PET-OMat-S (machine-learned potential) predicts that tetragonal Cd2Mg3Te5 (I-4m2) has a volume per atom of 35.2 Å³/atom.

r²SCAN predicts that cubic SrPtF6 (Fm-3m) (+1.5% biaxial strain in the (001) plane) has a volume per atom of 21.0 Å³/atom.

r²SCAN gives orthorhombic LaNiSnSi (Cmcm) (+3.6% shear strain between [100] and [010]) a density of states within about 0.2 eV of the Fermi energy of 0.394 states/eV per atom, a strain-induced change in total energy of 3.322 meV atom⁻¹ and a shear stress of 1.440 GPa.

PBEsol gives CrCu2ZnN (P4/mmm) (-1.5% biaxial strain in the (001) plane) a perpendicular strain ε_⊥ along the (001) normal of 0.822 %.

Experiment gives TiMnO3 (R-3) at ambient pressure a volume of 10.89 Å³/atom (diffraction). r²SCAN gives TiMnO3-II (at 2.5 GPa) a volume per atom of 10.5 Å³/atom.

PET-OMat-S (machine-learned potential) gives hexagonal Nb2AlN (P63/mmc) an arithmetic mean of the Voigt and Reuss shear moduli of 79.36 GPa, a Young's modulus (Voigt–Reuss–Hill average) of 208.0 GPa, a c11 of 237.6 GPa, a c12 of 127.4 GPa, a c13 of 160.6 GPa and a c33 of 302.3 GPa.

LDA predicts that tetragonal BaLa5S8 (I-4) (remark: doubtful: it includes the strain energy of another functional's geometry) has a formation energy from the elements of -2.32 eV per atom.

MACE-MPA-0 (machine-learned potential) gives tetragonal Ti4IrAl5 (P4/mmm) an arithmetic mean of the Voigt and Reuss shear moduli of 70.84 GPa, a Young's modulus (Voigt–Reuss–Hill average) of 180.9 GPa, a c11 of 249.2 GPa, a c12 of 53.18 GPa, a c13 of 115.3 GPa and a c33 of 156.6 GPa.

r²SCAN predicts that CsRb2PO4 (I-42m) has a formation energy from the elements of -2.34 eV per atom.

PET-OMat-S (machine-learned potential) predicts that monoclinic TiWO5 (Cm) (remark: without LO-TO splitting) has a highest optical phonon frequency at Γ of 825 1/cm.

HSE12 gives ScOCl (Pmmn) an electron effective mass of 1.14 m_e.

LDA gives tetragonal cobalt oxyfluoride (CoOF) (P41212) (spins parallel) a net spin moment of 0.33 Bohr magnetons per atom.

GLLB-SC predicts that Sn2Cd6S7Se (P3m1) has an electron effective mass of 0.36 m_e.

HSE06 gives Zn2V3MnO8 (R-3m) (-1.5% biaxial strain in the (0001) plane) a max. atomic spin moment m_s of 4.017 μB.

HISS predicts that orthorhombic ScFeC2 (Amm2) (+1.6% biaxial strain in the (001) plane) has a theoretical energy gap of 0.00 eV.

LDA+U predicts that tetragonal zirconium titanate (ZrTiO4) (I41md) (at 9 GPa) has a hole effective mass m_h* harmonically averaged over directions of 1.914 m_e.

PBEsol+U+SOC predicts that MgLa2FeO6 (C2/m) (at 6 GPa) has a density of states within about 0.2 eV of the Fermi energy of 0.507 states/eV per atom, a max. atomic spin moment m_s of 1.645 μB and a largest single-atom μ_orb (magnitude) of 0.062 μB.

PBEsol predicts that tetragonal TaW4 (I4/m) has a formation energy from the elements of -0.08 eV per atom.

r²SCAN gives orthorhombic Ca4N2Se (Cmcm) (at 20 GPa) a volume per atom of 16.3 Å³/atom.

r²SCAN gives trigonal BaHfNb2O8 (P-3m1) a c13 of 33.26 GPa, a c33 of 92.48 GPa, a c44 of 20.32 GPa, a ν_H of 0.334, a longitudinal wave velocity of the polycrystalline aggregate of 4.515 km/s and a S-wave velocity of the polycrystalline material of 2.254 km/s.

PBEsol gives hexagonal Na2AgAuSe2 (P-6m2) (remark: without LO-TO splitting) a highest optical phonon frequency at Γ of 184 1/cm.

SCAN predicts that inverse perovskite strontium lithium hydride has a volume per atom of 10.9 Å³/atom.

Experimentally, Cu2ZnSnS4 (I-4) has a formation enthalpy of -467.6 kJ/mol. r2SCAN-L gives kesterite CZTS (remark: doubtful: it includes the strain energy of another functional's geometry) a formation energy from the elements of -0.56 eV per atom.

LDA predicts that trigonal GaSbSe2Te (P3m1) has a density of states within about 0.2 eV of the Fermi energy of 0.127 states/eV per atom.